DFT results

At the MACE-MPA-0 (machine-learned potential) level, ZrPd₅ (Cmmm) shows a bulk modulus B of 158 GPa.

According to PET-OMat-S (machine-learned potential), Fe₆Co₄MnNi (C2/m) has a bulk modulus B of 162 GPa.

According to GAM, BaCaAg₂AsP (C2/m) has a calculated E_gap of 0.22 eV.

At the AM05 level, ZrRuZn (P6̄2m) shows a calculated E_gap of 0.00 eV.

According to PBEsol, Ag₄CaSb₂ (R3̄m) has an elastic constant C33 of 81.54 GPa, an elastic constant C44 of 13.69 GPa, a ν (Hill average) of 0.382, an isotropic aggregate VP of 3.311 km s⁻¹, a polycrystalline transverse sound velocity of 1.446 km s⁻¹ and a Debye temperature from elastic wave velocities of 175.4 K.

Experiment gives Pd5CdAs (P4/mmm) a = 3.976, c = 6.987 Å (powder XRD). According to r²SCAN, Pd₅CdAs (P4/mmm) has a density ρ of 10.58 g/cm³, a nearest-neighbor distance averaged over all atoms of 2.588 Å, a lattice constant a of 4.005 Å, a unit cell dimension c of 7.043 Å and a mean distance d_avg of the 12 nearest atoms from the Cd site of 2.850 Å.

At the PBEsol level, Na₂MgTiTe₄ (P2/m) shows a Hill shear modulus of 17.72 GPa, a VRH-averaged elastic modulus E of 45.36 GPa, a ν (Hill average) of 0.280, an isotropic aggregate VP of 3.461 km s⁻¹, a polycrystalline transverse sound velocity of 1.913 km s⁻¹ and a Debye temperature from elastic wave velocities of 211.7 K.

According to HSE06, CdZn₄Te₅ (R3m) has a formation energy per atom of -0.60 eV atom⁻¹.

According to r2SCAN+D3(BJ)+SOC, CsNaLiTaS4 (I-4) has a calculated minimum vertical band gap of 2.936 eV.

According to HSE12, NbCuNi₆ (Cmmm) has a volume per atom of 11.3 Å³/atom.

At the r²SCAN level, BiGaF₆ (R3̄) (biaxial ε∥ = -0.5%, (112̄0) plane) shows a lowest zone-center optical phonon frequency (negative if imaginary) of 105.9 cm^-1.

Measurements on Zn2PN3 (Cmc21) find a = 9.378, b = 5.477, c = 4.924 Å (powder X-ray diffraction, on the paper's own axes). At the r²SCAN level, wurtzite-derived Zn₂PN₃ shows a lattice constant a of 9.329 Å, a length of lattice vector b of 5.448 Å, a unit cell dimension c of 4.931 Å, a density ρ of 5.400 g/cm³, a nearest-neighbor distance averaged over all atoms of 1.756 Å and an average distance between P and its 4 nearest neighbours of 1.661 Å.

At the SevenNet-l3i5+D3(BJ) (machine-learned potential) level, Cs4ZnP2 (R-3m) (+1.6% biaxial strain in the (0001) plane) shows an elastic strain energy of 1.699 meV per atom and an average in-plane stress (σxx + σyy)/2 (tensile > 0) of 0.379 GPa.

According to r²SCAN, NaPt2Se3 (R-3m) has a formation energy per atom of -0.67 eV atom⁻¹.

According to HSE06, SrGaScS₄ (P4/nbm) has an effective mass of electrons of 0.31 m0.

At the HSE06 level, ScZrCu4Ga2 (P-6m2) (remark: doubtful: it includes the strain energy of another functional's geometry) shows a formation energy per atom of -0.38 eV atom⁻¹.

According to HISS+SOC, BaPb₂N₂ (P3̄m1) (in the unit cell of BaCd₂N₂) has a calculated minimum vertical band gap of 0.851 eV.

At the optB88-vdW level, Ca₄BiTe₂Br (I4/mmm) shows a volume per atom of 31.9 Å³/atom.

According to r²SCAN, Cd₂Zn₃Se₄Te (Imm2) has a volume per atom of 26.2 Å³/atom.

At the LDA level, H₄PbNCl₃ (R3) (at 8 GPa) (remark: doubtful) shows an average high-frequency dielectric constant of 4.259 and an orientationally averaged refractive index in the long-wavelength limit of 2.064.

According to r²SCAN, BeZn2CdTe4 (P-42m) has a lowest zone-center optical phonon frequency (negative if imaginary) of 49.00 cm^-1.

At the r²SCAN level, GdSc₃In₂N₆ (P3m1) shows an orientationally averaged effective hole mass (harmonic average) of 0.443 m0 and a maximum spin magnetic moment on a single atom of 6.763 Bohr magnetons.

According to PET-OMat-S (machine-learned potential), Nb₂WPt (Immm) has a maximum phonon frequency at Γ (simulation cell) of 210.2 cm^-1.

At the SevenNet-l3i5 (machine-learned potential) level, CsCuC₂ (P4/mmm) shows a formation energy per atom of 0.19 eV atom⁻¹.

According to HSE06, Au₄Si (Im3̄m) has a near-Fermi-level density of states (DOS, window half-width ≈ 0.2 eV) of 0.243 states/eV per atom.

At the HSE06 level, 4H-metallic silver shows a near-Fermi-level density of states (DOS, window half-width ≈ 0.2 eV) of 0.239 states/eV per atom and a mean Fermi velocity ⟨vF⟩ of 14.84 10⁵ m/s.

Measurements on unstrained Mn2CoIn (F-43m) find a saturation moment per atom of 0.475 μB (polycrystal, 5 K, SQUID). According to r²SCAN, Mn₂CoIn (F4̄3m) (biaxial ε∥ = -1%, (111) plane) (remark: not the ground state) has a magnetic moment per atom of 2.07 μB per atom.

At the HSE06 level, Ni2In2Sb (P-3m1) shows a formation energy per atom of -0.16 eV atom⁻¹.

At the r²SCAN level, Ta₃Rh₅ (Cmmm) (biaxial ε∥ = +1.6%, (001) plane) shows a volume per atom of 15.4 Å³/atom.

At the PBEsol level, Sc₂TeS (R3m) (remark: doubtful: the average over energy may be far from the value at the Fermi level itself, and can even change the other way) shows a near-Fermi-level density of states (DOS, window half-width ≈ 0.2 eV) of 0.215 states/eV per atom.

According to PBEsol, Li₂MgI₄ (C2/m) has a lowest zone-center optical phonon frequency (negative if imaginary) of 34.18 cm^-1, an average high-frequency dielectric constant of 3.933 and an orientationally averaged refractive index in the long-wavelength limit of 1.983.

At the r²SCAN level, AgAl₃ (Pmmn) shows an electron-phonon resistivity at 300 K of 4.9 μΩ·cm.